Simulation summary

* Sn2CuAuPd (P3m1, No. 156): N12 density of states within about 0.2 eV of the Fermi level 0.330 states/eV per atom
* Al2Pd9Ti (P4/mmm, No. 123), Ag substituting for Pd (AgPd) (site 3 of 4), 1 in 36: HISS density of states within about 0.4 eV of the Fermi level 0.319 states/eV per atom
* Al3InP4 (P-4m2, No. 115), Hg substituting for Al (HgAl) (site 1 of 2), 1 in 12: hybrid DFT (HSE06) calculated widest gap near the Fermi level 1.917 eV, calculated gap between filled and empty levels 0.000 eV
* Pd2Se3S (P-3m1): rev-vdW-DF2 (remark: doubtful: it includes the strain energy of another functional's geometry) energy of formation -0.28 eV/atom
* ZrBrCl (P21/m, No. 11), sheet, 2 layers: rVV10 cleavage energy 0.32 J/m2
* Cu3Y3Cd2Mg (Amm2, No. 38): DFT-LDA (remark: doubtful: it includes the strain energy of another functional's geometry) energy of formation -0.29 eV/atom
* ilmenite-type TiZnO3 (R-3, No. 148), Ag substituting for Ti (AgTi), 1 in 8: DFT (PBEsol) calculated widest gap near the Fermi level 1.905 eV, calculated gap between filled and empty levels 0.000 eV; vs measured: undoped TiZnO3 (R-3): band gap = 3.06 eV
* PNF2 (Cmc21, No. 36): PBEsol+D3(BJ) volume 12.5 Å³/atom; vs measured: volume = 14.20 Å³/atom (diffraction)